[TASK] C2H5Cl in P2_1/c, No. 14, at 1 gigapascals: calculated E_g (direct) = 6.992 eV
[r2SCAN] L10 NiFe in P4/mmm, No. 123, at 2 gigapascals: magnetic moment = 1.74 μ_B/atom; vs experimental value: Fe0.5Ni0.5 (alloy, Fm-3m) at ambient pressure: saturation moment per atom 1.56 μB (single crystal, 300 K, disordered, volume magnetization)
[r²SCAN+rVV10] Cr4BC in P4/mbm, No. 127: average volume per atom = 9.0 Å^3/atom
[rev-vdW-DF2] SnHf2S2Se4 in P3m1, No. 156, at 3 gigapascals: average volume per atom = 22.6 Å^3/atom
[PBEsol] CsCl-type YP: E_form = -1.16 eV atom⁻¹; vs experimental value: YP (NaCl type, Fm-3m): formation enthalpy -73.7 kcal/mol
[EAM (force field)] Ag5Cu in Cmmm, No. 65: average volume per atom = 16.4 Å^3/atom
[SCAN] C3Si7 in Cm, No. 8, (001) in-plane biaxial strain of +2.4%: N(E) within ~0.2 eV of E_F = 0.086 states/eV per atom
[r2SCAN] ordered YTa0.5Nb0.5N2O in Pm, No. 6: calculated E_g (direct) = 2.751 eV
[MACE-MPA-0 (machine-learned potential)] CuNiPtFe in I-4m2, No. 119: lowest zone-center optical phonon frequency (negative if imaginary) = 141.7 cm^-1
[r²SCAN+rVV10] Cr2KF7 in Cmmm, No. 65, same cell size and shape as KTi2F7: calculated E_gap = 0.79 eV
[HSE06] AuIrS4 in P2/m, No. 10, (001) in-plane biaxial strain of +1.5%: calculated E_g (direct) = 1.647 eV, hole effective mass (harmonic mean over directions) = 0.684 m_0, strain energy E_s = 5.485 meV/atom, average in-plane stress (σ_xx + σ_yy)/2 (tensile > 0) = 3.033 GPa
[HSE06+D3] GeF4 in I-43m, No. 217, at 1 gigapascals: calculated E_g (direct) = 8.323 eV, median photon energy hν for optical transitions = 16.22 eV
[r²SCAN+rVV10] Sn2HfSe6, 2D sheet, same cell size and shape as HfSn2S6: E_vac − E_CBM = 5.30 eV
[r²SCAN+D3(BJ)] C3H3ClN2O3 in P2_1/m, No. 11: average volume per atom = 11.2 Å^3/atom
[r2SCAN] ordered PtTeSe1.5S2.5 in P1, No. 1: calculated E_gap = 0.29 eV
[HSE06] MnCrW2 in Fm-3m, No. 225: calculated E_gap = 0.00 eV
[HSE06] NbAs in Pnma, No. 62, same cell size and shape as MoAs: calculated E_gap = 0.00 eV; vs experimental value: unstrained NbAs (I41md): band gap 0 eV (metallic, no gap)
[HSE06] Al2AgLiSe4 in I-4, No. 82: calculated E_gap = 3.13 eV
[LDA] GaCoFeV in F-43m, No. 216, uniaxial strain ∥ [001]: +1.6%: average volume per atom = 11.1 Å^3/atom
[r2SCAN] Ag2HfSO6 in Fm-3m, at 2.5 GPa: average electron effective mass = 0.33 m_0
[DD-RSH-CAM] ULi6O6 in R-3m, No. 166, uniaxial strain ∥ [1-100]: +1%: calculated E_gap = 6.57 eV
[PBEsol] D022 Pt3V in I4/mmm, No. 139, uniaxial strain ∥ [001]: -1%: calculated E_gap = 0.00 eV
[r2SCAN] YGe2 in I4/mmm: N(E) within ~0.2 eV of E_F = 0.624 states/eV per atom, average electron speed at the Fermi level = 5.293 10⁵ m/s, energy relative to the AlB2-type phase = 157.9 meV/atom
[PBEsol] SnHgCu2S2Se2 in P1, No. 1, at 4 gigapascals: average volume per atom = 21.4 Å^3/atom
[PBEsol] La3Pd4Cu4 in Immm: E_form = -0.47 eV atom⁻¹
[PBEsol] Al4In2N3P3 in P3m1, No. 156: N(E) within ~0.4 eV of E_F = 0.059 states/eV per atom
[GLLB-SC] anatase TiO2 in I41/amd: hole effective mass (harmonic mean over directions) = 1.794 m_0; vs experimental value: hole mass 0.8 m_e (anatase)
[SevenNet-l3i5 (machine-learned potential)] Pb3CdBi in P21/m (remark: doubtful: it relaxed to a cell whose proportions differ from the given one's by over 8%): lowest zone-center optical phonon frequency (negative if imaginary) = 12.52 cm^-1
[SevenNet-l3i5 (machine-learned potential)] Pd3IrGe4 in Pm, No. 6: E_form = -0.43 eV atom⁻¹
[HISS] Ni2PtPd5Co4 in P1, No. 1, P1 chemical order, 40% hetero-pairs (remark: doubtful: the cells may be in different spin or electronic states, so their differences needn't come from the stated change): magnetic moment = 1.05 μ_B/atom
[HSE06] BiTiBaNaO6 in F-43m, No. 216, (001) in-plane biaxial strain of +1% (remark: doubtful: two programs disagree under PBEsol): calculated E_gap = 2.19 eV
[vdW-DF3-opt1] Ir4VMg3 in R-3m, No. 166 (remark: doubtful: it includes the strain energy of another functional's geometry): E_form = -0.43 eV atom⁻¹